## RbK(IO3)2 [R3]
r²SCAN results
volume: 19.9 Å³/atom

## LiCa2OsH6 [Fm-3m, no. 225]
r²SCAN results
volume: 10.0 Å³/atom

## RbPd2Se3 [P-3m1]
r²SCAN+rVV10 results
volume: 26.3 Å³/atom

## Ca4Ga2As2S3 [R-3m]
r²SCAN results
volume: 23.0 Å³/atom

## Y8C3I9 [C2/m, no. 12]
LDA results
volume: 26.7 Å³/atom

## K2PdPb [Fm-3m]
r²SCAN results
volume: 31.8 Å³/atom

## cubic ReO3 [Pm-3m]
r²SCAN results
volume: 13.1 Å³/atom
experimental value: volume = 13.02 Å³/atom (diffraction)

## Cs2MnSnCl6 [P4/mbm]
r²SCAN+rVV10 results
volume: 29.5 Å³/atom

## BaAlGeF [P4/nmm]
r²SCAN+rVV10 results
volume: 21.8 Å³/atom

## Cs10Zr5AsF27 [Cm]
r²SCAN results
volume: 21.1 Å³/atom

## SrBi2O4 [C2/m]
r²SCAN+rVV10 results
volume: 17.8 Å³/atom

## ScZrCo4Si4 [P4/mmm, no. 123]
r²SCAN results
volume: 13.3 Å³/atom

## BaSrTh2O6 [Pmc21]
r²SCAN results
volume: 17.6 Å³/atom

## Li2MgPt [Fm-3m]
GGA-PBE results
volume: 14.8 Å³/atom

## Ta2O3Cl4 [Pnma, no. 62]
r²SCAN results
volume: 23.8 Å³/atom

## MoPoO4(TeO3) [P3m1]
r²SCAN+D4 results
volume: 15.4 Å³/atom